Simulation summary

According to WC, the cadmium manganese selenide CdMnSe2 (Cm, monoclinic) has a largest single-site spin moment (m_max) of 4.546 μ_B.
At the DFT (PBE) level, a (110) film of Na2HgO2 (about 7 Å thick, with Cu for the outermost Hg) shows a largest single-site spin moment (m_max) of 0.381 μ_B.
At the r2SCAN meta-GGA level, the Sb_Se defect in a sheet of Sn2PtS4Se2 (1 in 6) shows a largest single-site spin moment (m_max) of 0.147 μ_B.
According to PBE0, the neutral V_Ge defect (site 6 of 11) in Ge11Si (P3m1, trigonal) (48-atom cell) has a largest single-site spin moment (m_max) of 0.000 μ_B.
According to DFT (PBEsol), Ta substituting for Th in ThGeO4 (I41/amd) (1 in 6) (remark: doubtful: differences from other cells or methods may come from unequal k-meshes, smearings or other settings) has a largest single-site spin moment (m_max) of 0.449 μ_B.
At the DFT (PBEsol) level, the (001) surface of EuTe (Fm-3m) (6.4 Å film) shows a largest single-site spin moment (m_max) of 6.639 μ_B.
At the DFT (PBEsol) level, the Ga_Pb defect in rubidium lead chloride Rb2PbCl6 (Fm-3m, cubic) (1 in 4) (remark: doubtful: the cell's symmetry or starting geometry may have kept it from a lower structure) shows a largest single-site spin moment (m_max) of 0.029 μ_B.
According to r2SCAN meta-GGA, Ni2CdO4 (I41/a) has a largest single-site spin moment (m_max) of 0.850 μ_B.
According to r2SCAN meta-GGA, the neutral V_Zr defect (6-fold site) in ordered Zr1.5Hf1.5N4 (Imm2, orthorhombic) (28-atom cell) has a largest single-site spin moment (m_max) of 0.444 μ_B.
At the r²SCAN+rVV10 level, a two-dimensional (2D) nanosheet of ordered Ge0.5Si0.5CrTe3 (R3, rhombohedral) (2 layers) shows a largest single-site spin moment (m_max) of 3.237 μ_B.
At the r2SCAN meta-GGA level, the sodium cobalt tin oxide Na2CoSnO4 (C2/m, monoclinic) shows a largest single-site spin moment (m_max) of 2.579 μ_B.
At the DFT (PBEsol) level, intermetallic VWFe4Al2 (P4/mmm, tetragonal) shows a largest single-site spin moment (m_max) of 0.236 μ_B.
According to DFT-LDA, layered Li2MnO3 has a largest single-site spin moment (m_max) of 2.518 μ_B. Measurements on it find an ordered moment of 2.296 μB (single crystal, for Mn, 10 K, single-crystal neutron diffraction).
According to r2SCAN meta-GGA, O substituting for P in a sheet of BP (1 in 16) has a largest single-site spin moment (m_max) of 0.080 μ_B.
According to DFT (PBE), the W_In defect in ordered ScIn0.5Al0.5O3 (R3, rhombohedral) (1 in 4) (remark: doubtful) has a largest single-site spin moment (m_max) of 1.935 μ_B.
According to DFT (PBEsol), the (11-20) face of ordered MnS0.5Se0.5 (P3m1, trigonal) (8.0 Å film) (remark: not the ground state) has a largest single-site spin moment (m_max) of 4.086 μ_B.
According to HSE06 hybrid DFT, the neutral In_As defect (next to 3 Ga and 1 In) in ordered In0.5Ga0.5As (P3m1, trigonal) (36-atom cell) has a largest single-site spin moment (m_max) of 0.000 μ_B.
At the r2SCAN meta-GGA level, the neutral V_Cl defect in rock-salt CsCl (32-atom cell) shows a largest single-site spin moment (m_max) of 0.014 μ_B.
At the DFT-LDA level, the Al_C defect in Si2CO6 (C2, monoclinic) (1 in 4) shows a largest single-site spin moment (m_max) of 0.086 μ_B.
According to HSE06 hybrid DFT, a sheet of CdCl2-type CoCl2 (R-3m) (1 layer) has a largest single-site spin moment (m_max) of 2.668 μ_B.
According to DFT (PBE), the neutral V_Si defect (site 2 of 3) in ordered Ge1.5Si1.5N4 (Pm, monoclinic) (28-atom cell) has a largest single-site spin moment (m_max) of 0.981 μ_B.
According to rVV10+U, Ca2ZnCoSi4O12 (C2, monoclinic) has a largest single-site spin moment (m_max) of 2.754 μ_B.
According to HSE06 hybrid DFT, a two-dimensional (2D) nanosheet of cadmium manganese chloride CdMnCl4 (P2/m, monoclinic) (2 layers) has a largest single-site spin moment (m_max) of 4.578 μ_B.
At the r²SCAN+rVV10 level, the Cd_In defect in a sheet of ordered In0.5Ga0.5Se (1 in 9) shows a largest single-site spin moment (m_max) of 0.091 μ_B.